Within HISS, CaScLi2Ga2 (P-3m1) (on the lattice of CaScCu2Ga2) is found to have a calculated E_gap of 0.00 eV.
K2HfF4Cl2 (C2/m) was studied in DD-PBE0, where its calculated E_gap equals 9.89 eV.
SrGeN2 (I-42d) was studied in GLLB-SC, where its CBM effective mass equals 0.33 mₑ.
Within optB88-vdW, SeOF2 (P1) is found to have a mean atomic volume of 16.4 Å³ per atom. As measured, SeOF2 (Pca21) has a volume of 16.44 Å³/atom (diffraction).
Within HSE06+BSE, monoclinic AlNbO4 (C2/m) is found to have a binding energy Eb of the lowest-energy direct exciton of 1.081 eV, an EX (lowest bright state) of 4.431 eV and a real part of the complex refractive index at 589 nm with excitonic effects of 2.084.
Nb2IrPd (P4/mmm) was studied in DFT-HSE06, where its average DOS within approximately ±0.2 eV of the Fermi level equals 0.610 states/eV per atom and its average band velocity magnitude at EF equals 6.207 10⁵ m/s.
Ga3Al2BP6 (P3m1) was studied in GFN1-xTB (tight binding), where its lowest Γ-point phonon frequency excluding acoustic modes (imaginary reported as negative) equals 49.21 cm⁻¹.
Within MACE-MPA-0 (machine-learned potential), ScPtPd2 (P4/mmm) (P = 10 GPa) is found to have a mean atomic volume of 15.4 Å³ per atom.
Ir2MnAl (P4/mmm) was studied in DFT-r2SCAN (remark: without LO-TO splitting), where its highest-frequency Γ mode without LO–TO splitting equals 374 cm⁻¹.
Within DFT-r2SCAN, Si2CN4 (Aea2) (-0.5% biaxial strain in the (001) plane) is found to have a static dielectric constant ε0 of 6.3.
B2NAs (P-4m2) was studied in CAM-B3LYP, where its calculated Eg^dir equals 3.872 eV.
WIrRh2 (Cmcm) was studied in LAK (remark: doubtful: it includes the strain energy of another functional's geometry), where its heat of formation equals -0.25 eV per atom.
Within MACE-MPA-0 (machine-learned potential), Ge2Si (P-3m1) is found to have a mean atomic volume of 22.3 Å³ per atom.
rock salt AlN (biaxial ε∥ = +2.4%, (001) plane) was studied in SCAN+rVV10, where its strain energy per atom equals 13.69 meV/atom and its average in-plane stress (σxx + σyy)/2 (tensile > 0) equals 11.00 GPa.
Within DFT-HSE06, SnPbW2S8 (P1) (remark: doubtful: it includes the strain energy of another functional's geometry) is found to have an energy of mixing ΔE_mix (reference states: SnWS4 and PbWS4, both in space group Cm) of 11.01 meV/atom.
Within WC, GeSi2 (P-3m1) (biaxial ε∥ = +3%, (0001) plane) is found to have a strain energy per atom of 22.39 meV/atom and an average in-plane stress (σxx + σyy)/2 (tensile > 0) of 5.442 GPa.